When Co2MoPt (space group I4/mmm, tetragonal) (under an applied pressure of 5 GPa) is calculated with LDA, the density of states within about 0.4 eV of the Fermi level is 1.257 states/eV per atom and the largest spin moment on one atom is 0.402 μB.

When Al3Co (space group P63/mmc, hexagonal) (uniaxial [0001] strain of +2.25%, laterally clamped) is calculated with PET-OMat-S (machine-learned potential), the energy relative to the unstrained cell is 4.993 meV/atom and the uniaxial stress, positive in tension is 4.880 GPa.

When AlCTi2 MAX phase is calculated with LDA, the density of states within about 0.2 eV of the Fermi level is 0.328 states/eV per atom.

We ran PET-MAD-S 1.6 (machine-learned potential) on AgAu3Hg10Mg2 (space group Cm, monoclinic) and found that its formation energy is -0.06 eV per atom.

When Au3CuNi8 (space group P-6m2, hexagonal) (under an applied pressure of 3 GPa) is calculated with PBEsol, the volume is 12.2 Å³ per atom.

When Ag3Ta (space group Pm-3m, cubic) is calculated with rev-vdW-DF2 (remark: doubtful: it includes the strain energy of another functional's geometry), the formation energy is 0.64 eV per atom.

When AuScSn (space group P63/mmc, hexagonal) is calculated with WC, the density of states within about 0.2 eV of the Fermi level is 0.400 states/eV per atom.

When As2BaO6 (space group C2/c, monoclinic) (uniaxial [001] strain of +1.5%, laterally clamped) is calculated with HSE06, the computed smallest direct gap is 4.926 eV, the energy relative to the unstrained cell is 1.328 meV/atom and the uniaxial stress, positive in tension is 2.370 GPa.

When Fe2InO (space group I41/amd, tetragonal) is calculated with CHGNet 0.3.0 (machine-learned potential) (remark: not the ground state), the shear modulus (Hill average) is 7.70 GPa, the Young's modulus (Hill average) is 22.41 GPa, the Poisson's ratio (Hill average) is 0.456, the longitudinal speed of sound in a polycrystal is 4.021 km/s, the transverse speed of sound in a polycrystal is 1.149 km/s and the elastic Debye temperature is 150.9 K.

When Ag5Al4 (space group P-1) (+1.5% uniaxial strain along [001], other dimensions held) is calculated with r2SCAN, the mean distance to the nearest neighbour is 2.759 Å, the shortest distance from Ag to its first shell of neighbours is 2.742 Å and the longest distance from Ag to its first shell of neighbours is 2.978 Å.

When Au2BiSe (space group R-3m, rhombohedral) is calculated with HISS, the computed band gap is 0.00 eV.

We ran r2SCAN+D3(BJ) on AlSeF (space group P-1) and found that its bulk modulus is 28 GPa.

We ran HSE06 on Cd5MgS5Te (space group P3m1, trigonal) and found that its formation energy is -0.82 eV per atom.

We ran MACE-MPA-0+D3(BJ) (machine-learned potential) on HfLiScSe4 (space group Imma, orthorhombic) and found that its formation energy is -1.51 eV per atom.

When Hf3CdC2 (space group P63/mmc) (+0.8% biaxial strain in the (11-20) plane) is calculated with PBEsol, the volume is 15.7 Å³ per atom.

We ran HSE06 on Cs2HgRb2Sb2 (space group R-3m, rhombohedral) and found that its computed smallest direct gap is 1.423 eV and its hole mass (harmonic mean over directions) is 1.208 m_e.

Experimentally, C14H18Br2N2Pd (P-1) at ambient pressure has a volume of 10.39 Å³/atom (100 K, diffraction). When C14H18Br2N2Pd (space group P-1, triclinic) (under an applied pressure of 4 GPa) is calculated with r2SCAN+D3(BJ), the volume is 8.4 Å³ per atom.

When GaIn3P2Sb2 (space group Amm2, orthorhombic) is calculated with HSE06, the computed band gap is 0.31 eV.

We ran MS2 on BaSrZr2O6 (space group P4/mmm) and found that its computed band gap is 3.58 eV.

When Hf6MoCo5 (space group Immm) is calculated with SevenNet-0 (machine-learned potential), the volume is 16.2 Å³ per atom.

When C6H9N3S2 (space group P21, monoclinic) is calculated with HSE12, the computed smallest direct gap is 3.224 eV and the hole mass (harmonic mean over directions) is 2.750 m_e.

We ran M11 on Au2Se (space group Pn-3m) and found that its computed smallest direct gap is 8.000 eV.

When β-Mn2V2O7 (space group C2/m) is calculated with PET-OMat-S (machine-learned potential), the lowest optical phonon at the zone centre (negative if imaginary) is 30.75 cm⁻¹.

When ordered Mg0.2Zn0.8O (space group Immm, orthorhombic) is calculated with r2SCAN, the mean electron effective mass is 0.24 electron masses.

When CoNi12Sn3 (space group P4/mmm, tetragonal) is calculated with PBEsol, the net magnetic moment is 0.29 μB per atom.

When cesium hexafluoroiridate(IV) (space group Fm-3m, cubic) ((111) in-plane biaxial strain of +2%) is calculated with CHGNet 0.3.0 (machine-learned potential), the energy relative to the unstrained cell is 0.801 meV/atom and the mean in-plane stress, positive in tension is 0.292 GPa.

We ran optB88-vdW on BGa2InSb4 (space group R3m, rhombohedral) and found that its density of states within about 0.2 eV of the Fermi level is 0.087 states/eV per atom.

We ran r2SCAN+D3(BJ) on As4O7Se (space group P-1, triclinic) (remark: doubtful) and found that its mean electron effective mass is 1.42 electron masses.

We ran r2SCAN on Bi2ScSe4 (space group R-3m, rhombohedral) and found that its density of states within about 0.2 eV of the Fermi level is 0.413 states/eV per atom.

Experiment gives TaC (Fm-3m) a bulk modulus of 330 GPa (298 K, isothermal). We ran r2SCAN on rock-salt tantalum monocarbide (space group Fm-3m, cubic) and found that its bulk modulus is 341 GPa.

When GePtSi (space group P42/mmc, tetragonal) is calculated with TM, the density of states within about 0.4 eV of the Fermi level is 0.355 states/eV per atom.

When copper indium telluride (space group Pmn21, orthorhombic) (ε_biax = +3% in the (001) plane, all other strains zero) is calculated with r2SCAN, the energy relative to the unstrained cell is 16.26 meV/atom and the mean in-plane stress, positive in tension is 2.652 GPa.